Simulation summary

MACE-MPA-0 (machine-learned potential) gives Si5C2Ge3 (space group R3m) a K_0 of 79 GPa. DFT-r2SCAN gives Co1 Mo1 Ru1 W1 (space group Pmm2) a N(E) within ~0.2 eV of E_F of 1.015 states/eV per atom and a mean magnitude of the group velocity on the Fermi surface of 3.625 10⁵ m/s. DFT-r2SCAN gives Al1 Co1 Ir1 Mn1 (space group P4/nmm) (uniaxial ε_[001] = +2.4%, ε_⊥ = 0) a net magnetic moment μ of 1.21 μB per atom. PET-OMat-S (machine-learned potential) gives Pt1 Ru2 Zr3 (space group P4/mmm) (+1% equibiaxial strain in (001)) a volume per atom of 18.1 Å^3/atom. DFT-PBEsol gives Zn4SSe3 (space group Amm2) a volume per atom of 21.6 Å^3/atom. TASK gives Mg3ZnSTe3 (space group R3m) (remark: doubtful) an effective mass of electrons of 0.28 m_0. DFT-r2SCAN predicts that Ni1 Ru1 Si3 W1 (space group R3m) has a volume per atom of 14.7 Å^3/atom. DFT-r2SCAN gives Co1 Pt1 Si2 (space group P2₁) a lattice parameter along the a axis of 4.523 angstrom, a b lattice parameter of 4.640 angstrom, a c of 4.774 angstrom, a mass per unit volume of 10.29 g/cc, a mean NN distance of 2.340 angstrom and a conventional unit cell angle β of 91.31 deg. DFT-PBEsol gives Co3Ti2S2 (space group R-3m) (on the lattice of Co3Sn2S2) a N(E) within ~0.2 eV of E_F of 0.863 states/eV per atom, a spin polarization P close to the Fermi level of 24.35 % and a maximum spin magnetic moment on a single atom of 0.371 Bohr magnetons. DFT-r2SCAN gives As1 F5 Fr2 O1 (space group I4mm) (P = 6 GPa) a harmonic mean of the directional hole effective masses of 1.688 m_0. PET-OMat-S (machine-learned potential) gives Ag4 In1 Sb1 Sn2 (space group Pmm2) a ΔE_f of 0.03 eV per atom. When Cr2B (I4/mcm) at ambient pressure is measured, the volume is 9.67 Å³/atom (diffraction). DFT-PBEsol predicts that tetragonal Cr₂B (P = 1.5 GPa) has a volume per atom of 9.1 Å^3/atom. SCAN+rVV10 predicts that Al4 As5 In2 Sb1 (space group P3m1) has a harmonic mean of the directional hole effective masses of 0.212 m_0. DD-r2SCANH gives Ag1 Al1 O2 (space group P6₃/mmc) (+1.2% equibiaxial strain in (112̄0)) a computed E_g (direct) of 4.282 eV and a median of the optical transition energies of 7.013 eV. DFT (LDA) predicts that ordered CdSe₀.₅Te₀.₅ (space group P3m1) has a volume per atom of 30.5 Å^3/atom. DFT-HSE06 gives Cu1 Pd2 Ta1 (space group I4/mmm) a computed electronic band gap of 0.00 eV.